DFT-LDA gives ordered Sn0.1Ge0.9 (space group Imm2, no. 44) (+1.5% [100] uniaxial strain) a calculated E_g of 0.0 eV. In the lab, Sn0.1Ge0.9 (alloy, Fd-3m) shows a smallest direct gap of 0.53 eV (film, 59 nm, 82 K, photovoltage spectroscopy).

DFT (PBE) gives AlNbO4 (space group Cmmm, no. 65) (biaxial ε_∥ = +0.8%, (010) plane) (remark: without LO-TO splitting) an ω_max(Γ) of 783 cm-1.

MACE-MPA-0 (machine-learned potential) predicts that ordered In0.75Ga0.25As (space group Amm2, no. 38) has a cell volume per atom of 28 Å³ per atom.

SevenNet-0 (machine-learned potential) gives Li2PtC2 (space group P-3m1) (+0.5% uniaxial strain along [11-20]) a cell volume per atom of 14 Å³ per atom.

DFT (PBE) predicts that GeSn2N4 (space group Pm, no. 6) has a CBM effective mass of 0.13 mₑ.

DFT (PBE) gives ordered CsAuI1.5Cl1.5 (space group Fmm2, no. 42) a unit-cell parameter a of 11.64 Å, a b of 11.69 Å, a c of 11.52 Å, a volumetric mass density of 4.857 g/cm3, an average distance from each atom to its closest neighbor of 2.782 Å and a shortest Au–X distance (X in the first shell) of 2.323 Å.

DFT (PBE) predicts that ordered HgSe0.5Te0.5 (space group R-3m, no. 166) (external pressure of 0.5 GPa) has a DOS within ~0.2 eV of E_F of 0.596 states/eV per atom and an avg. Fermi velocity v_F of 6.164 10⁵ m/s.

GLLB-SC gives ordered Hf0.5Zr0.25Ti0.25S2 (space group P-42m, no. 111) (external pressure of 5 GPa) (remark: doubtful) a m_h* (harmonic average over directions) of 1.421 mₑ.

PBE+U gives V4Tl3O8 (space group Pmmn, no. 59) a unit-cell parameter a of 3.126 Å, a b of 14.16 Å and a c of 10.14 Å.

DFT (PBE) gives In3P2As (space group C2221, no. 20) an E_f of -0.3 eV/atom.

DFT (PBEsol) predicts that Cr3Si-type Nb3Pt (-1% [110] uniaxial strain) has a DOS within ~0.2 eV of E_F of 1.201 states/eV per atom, a strain energy of 1.227 meV/atom and a tension-positive uniaxial stress of -2.150 GPa.

DFT (PBE) predicts that CoNiSi2 (space group Pmn21, no. 31) has a cell volume per atom of 12 Å³ per atom.

DFT (PBE) gives RuNiCo2 (space group R3m, no. 160) a volumetric mass density of 9.781 g/cm3, an average distance from each atom to its closest neighbor of 2.500 Å, a unit-cell parameter a of 2.571 Å, a c of 24.70 Å and an average nearest-neighbor distance at the 12-coordinate Co site of 2.537 Å.

PET-MAD-S 1.6 (machine-learned potential) predicts that ordered Sb0.5P2.5Ga1.5Al0.5 (space group R3m, no. 160) has a C11 of 115.2 GPa, a C12 of 57.79 GPa, a C13 of 30.65 GPa, a C33 of 123.9 GPa and a C44 of -87.50 GPa.

DFT-LDA predicts that RuO4 (space group C2/c, no. 15) (external pressure of 4 GPa) has a calculated lowest direct bandgap of 2.242 eV.

HSE06@PBE gives ordered ZnS0.75Se0.25 (space group P3m1, no. 156) (+1% [0001] uniaxial strain) a calculated E_g of 2.9 eV.

PET-OMat-S (machine-learned potential) predicts that cubic BaSnO3 (-1.5% [110] uniaxial strain) has a lowest Γ-point phonon frequency excluding acoustic modes (imaginary reported as negative) of 115.4 cm-1.

MACE-MPA-0 (machine-learned potential) predicts that Li3SbO4 (space group Pmn21, no. 31) has a lowest Γ-point phonon frequency excluding acoustic modes (imaginary reported as negative) of 96.13 cm-1.

hybrid DFT (HSE06) predicts that an atomically thin sheet of CaCdCl4 (uniaxial ΔL/L_0 = +3% along the in-plane direction orthogonal to a shortest lattice vector) has an E_vac − E_CBM of 3.5 eV.

DFT-LDA gives chalcopyrite AgInSe2 (biaxial ε_∥ = -2%, (001) plane) a cell volume per atom of 26 Å³ per atom. Experiment gives unstrained AgInSe2 (I-42d) a volume of 27.27 Å³/atom (diffraction).

PET-OMat-S (machine-learned potential) predicts that FeCoB2 (space group P21/m, no. 11) (remark: without LO-TO splitting) has an ω_max(Γ) of 693 cm-1.

DFT (PBEsol) gives ordered CsPbBr1.5I1.5 (space group Cmmm, no. 65) (biaxial ε_∥ = -0.75%, (010) plane) a CBM effective mass of 0.16 mₑ.

DFT-LDA gives MoTaCSi (space group R3m, no. 160) an E_f of -0.3 eV/atom.

PET-OMat-S (machine-learned potential) predicts that rutile HfO2 (space group P42/mnm, no. 136) (biaxial ε_∥ = +1.5%, (001) plane) (remark: without LO-TO splitting) has an ω_max(Γ) of 747 cm-1. When unstrained HfO2 (P21/c) is measured, the highest zone-centre phonon is 773 cm⁻¹ (Raman scattering).